At the GW (G0W0 from LDA) level, WMoS3Se (P3m1) (biaxial ε∥ = -0.5%, (0001) plane) (remark: doubtful) shows a calculated Eg of 1.17 eV. According to PBEsol, Ba2SnPbO6 (I4/m) has an effective mass of electrons of 0.33 m0. At the r2SCAN level, hcp Hf (P63/mmc) shows a Debye temperature from elastic wave velocities of 258.1 K. As measured, it has a Debye temperature of 252 K (low-temperature value). At the PBE level, W2MoSi6 (Fmmm) shows a lattice parameter a of 4.566 Å, a b-axis lattice constant of 7.876 Å, a lattice parameter c of 13.70 Å, a density of 8.526 g cm⁻³ and an average nearest-neighbor distance ⟨dNN⟩ of 2.610 Å. At the RPBE level, SiO2 (P6422) shows a calculated Eg of 5.88 eV. In the lab, SiO2 (phase not stated) shows a band gap of 9.0 eV (indirect). According to SevenNet-0 (machine-learned potential), TaV3N4 (Pmm2) (remark: without LO-TO splitting) has a maximum zone-center phonon frequency (no LO-TO splitting) of 557 cm^-1. At the SevenNet-l3i5 (machine-learned potential) level, Ga3AlN4 (Pm) (-1% biaxial strain in the (001) plane) shows a mean atomic volume of 11.3 Å3/atom. At the PBEsol level, Ru (Fm-3m) shows a mean atomic volume of 13.4 Å3/atom. In the lab, Ru (P63/mmc) shows a volume of 13.55 Å³/atom (diffraction). According to rev-vdW-DF2, cubic perovskite BaMoO3 (Pm-3m) (-1% biaxial strain in the (110) plane) (remark: doubtful: the k-mesh, or the interpolation on it, may be too coarse) has a N(E) within ~0.2 eV of EF of 0.387 states/eV per atom. According to r2SCAN, Sn2SSe (P4/nmm) has an E_f of -0.41 eV/atom. At the MACE-MPA-0 (machine-learned potential) level, In5GaAs6 (P-4m2) (pressurized to 0.5 GPa) (remark: without LO-TO splitting) shows a maximum zone-center phonon frequency (no LO-TO splitting) of 228 cm^-1. At the AM05 level, wurtzite InN (P63mc) shows a min. optical phonon freq. at Γ (imag. as negative) of 84.77 cm^-1. According to CHGNet 0.3.0 (machine-learned potential), Ge2TeSe (R3m) (-2% biaxial strain in the (0001) plane) has a total energy per atom referenced to zero strain of 1.449 meV per atom and a direction-averaged in-plane stress σip (positive for tension) of -0.390 GPa. According to PBEsol, Hf2ZrTiO8 (P-42m) (biaxial ε∥ = -1.5%, (001) plane) has an effective mass of electrons of 1.98 m0. At the PBE level, rhombohedral Sb (ε_[0001] = -2.4%, uniaxial) shows a lattice parameter a of 4.389 Å, a density of 6.507 g cm⁻³, an average nearest-neighbor distance ⟨dNN⟩ of 2.949 Å, a min. Sb–1NN distance of 2.949 Å, a longest center-to-vertex distance in the Sb coordination polyhedron of 2.949 Å and an average lateral strain of 0.465 %. Experimentally, unstrained Sb (trigonal, R-3m) has a = 4.307, c = 11.273 Å. Experimentally, unstrained Sb (α, R-3m) has a density of 6.684 g/cm³ (293 K). According to rev-vdW-DF2, NiAl6 (R-3m) has a N(E) within ~0.2 eV of EF of 0.397 states/eV per atom. According to rVV10, Pb2SnI6 (P-3m1) (biaxial ε∥ = +3%, (0001) plane) has a total energy per atom referenced to zero strain of 6.028 meV per atom and a direction-averaged in-plane stress σip (positive for tension) of 0.742 GPa. According to PBE, C3Si5 (P3m1) has a density of 3.067 g cm⁻³, an average nearest-neighbor distance ⟨dNN⟩ of 1.972 Å, a lattice parameter a of 2.761 Å, a lattice parameter c of 14.47 Å and a mean bond length between the C site and its 4 nearest neighbours of 1.755 Å. At the HSE06 level, Ge4SSeTe2 (C2/m) shows a calculated Eg of 0.28 eV. According to PBE, CsLiPb2Cl6 (P4/mmm) has an E_f of -1.46 eV/atom. According to PBE+U, Ca4Fe6WO16 (Fmm2) has a maximum atom-resolved spin moment of 4.210 μ_B. At the r2SCAN level, NbMoS3 (P21/m) ([001]–[010] shear strain: +2.25%) shows an average nearest-neighbor distance ⟨dNN⟩ of 2.419 Å, a min. S–1NN distance of 2.331 Å and a longest center-to-vertex distance in the S coordination polyhedron of 2.791 Å. At the r2SCAN level, BaInBO3F2 (P-62c) shows a Voigt–Reuss–Hill shear modulus of 33.17 GPa, a Young's modulus E in the Hill approximation of 86.07 GPa, a c11 of 138.4 GPa, a c12 of 82.37 GPa and a c13 of 33.84 GPa. According to HSE03, a sheet of InTe has an ionization potential (IP) of 5.73 eV. At the PBEsol level, SnSi4C5 (Imm2) (biaxial ε∥ = -0.5%, (001) plane) shows a min. optical phonon freq. at Γ (imag. as negative) of 148.8 cm^-1. According to r2SCAN, CrTi2VC4 (C2/m) has a min. Ti–1NN distance of 2.135 Å and a longest center-to-vertex distance in the Ti coordination polyhedron of 2.137 Å. According to PBEsol, Ta2WMo2 (I4mm) ((001) in-plane biaxial strain of +1.5%, no out-of-plane cell relaxation) has a N(E) within ~0.2 eV of EF of 0.522 states/eV per atom, a total energy per atom referenced to zero strain of 12.31 meV per atom and a direction-averaged in-plane stress σip (positive for tension) of 8.607 GPa. At the PBEsol level, ScAlO3 (R-3c) (pressurized to 15 GPa) shows a volume change of -6.315 %. At the PBE level, hexagonal ZnS shows a calculated Eg of 2.08 eV. Experiment gives it a band gap of 3.91 eV (2H, 2 K, gap at Gamma). At the PBE level, Mg2TlAl (F-43m) (remark: without LO-TO splitting) shows a maximum zone-center phonon frequency (no LO-TO splitting) of 196 cm^-1. At the SevenNet-l3i5 (machine-learned potential) level, ZrWC2 (P-6m2) (biaxial ε∥ = +2.4%, (0001) plane) shows a total energy per atom referenced to zero strain of 20.51 meV per atom and a direction-averaged in-plane stress σip (positive for tension) of 10.80 GPa. At the r2SCAN level, CdCuO2 (P-4m2) (remark: doubtful: it includes the strain energy of another functional's geometry) shows an E_f of -0.92 eV/atom.